DFT results

Calculations on NaAlTe₂ (I-42d) with r2SCAN+rVV10 yield an average volume per atom of 33.0 Å³/atom.
Calculations on MnPt₁₅In₄ (P4/mmm) with r2SCAN meta-GGA yield an average volume per atom of 15.9 Å³/atom.
With r2SCAN meta-GGA, we obtain for YMg2In (P4/mmm) an average volume per atom of 24.3 Å³/atom.
With r2SCAN meta-GGA, we obtain for VCo2Pt2 (Cmcm) an average volume per atom of 13.2 Å³/atom.
Calculations on Y₃RuGa₃Si₂ (P-62m) with r2SCAN meta-GGA yield an average volume per atom of 19.3 Å³/atom.
With r2SCAN meta-GGA, we obtain for MgRhSi₃ (Imm2) an average volume per atom of 15.7 Å³/atom.
Calculations on Co₄Ni₁₅Ge (P4/mmm) with r2SCAN meta-GGA yield an average volume per atom of 10.7 Å³/atom.
Calculations on La₅Pd₅Ag₂ (C2/m) with r2SCAN meta-GGA yield an average volume per atom of 24.8 Å³/atom.
Calculations on Er₂Al₃Ge₄ (Cmce) with r2SCAN meta-GGA yield an average volume per atom of 18.9 Å³/atom.
With r2SCAN+rVV10, we obtain for FrYPo₂ (P6₃/mmc) an average volume per atom of 42.2 Å³/atom.
With r2SCAN+rVV10, we obtain for Sn₆PoSe₅ (C2/m) an average volume per atom of 27.9 Å³/atom.
Calculations on RuRh3Ga4 (P4/mmm) with r2SCAN meta-GGA yield an average volume per atom of 13.5 Å³/atom.
With r2SCAN+rVV10, we obtain for Rb3PrPm2S6 (C2/m) an average volume per atom of 28.9 Å³/atom.
Calculations on Zr4ZnAl (I422) with r2SCAN meta-GGA yield an average volume per atom of 20.4 Å³/atom.
With r2SCAN+U, we obtain for PbU4O12 (C2/m) an average volume per atom of 17.3 Å³/atom.
With r2SCAN meta-GGA, we obtain for YScS (Pmmn) an average volume per atom of 23.4 Å³/atom.
Calculations on Pr₂Ni₂Cd (P4/mbm) with r2SCAN meta-GGA yield an average volume per atom of 21.8 Å³/atom. Experiment gives it a volume of 21.60 Å³/atom (diffraction).
With r2SCAN+rVV10, we obtain for K₂NaCu₂Cl₆ (C2/m) an average volume per atom of 25.8 Å³/atom.
Calculations on CsCeCl5 (C2/c) with r2SCAN+rVV10 yield an average volume per atom of 31.8 Å³/atom.
Calculations on Ba₂Pt₆GeSb (R-3m) with r2SCAN meta-GGA yield an average volume per atom of 23.2 Å³/atom.
Calculations on SrMgIr (Pnma) with r2SCAN meta-GGA yield an average volume per atom of 22.9 Å³/atom.
With r2SCAN meta-GGA, we obtain for ordered Hf₁.₅Zr₁.₅Al (R32) an average volume per atom of 20.9 Å³/atom.
With r2SCAN meta-GGA, we obtain for RaHf(AsO4)2 (C2/m) an average volume per atom of 16.5 Å³/atom.
With r2SCAN+rVV10, we obtain for KHg2Cl5 (Cmcm) an average volume per atom of 31.0 Å³/atom.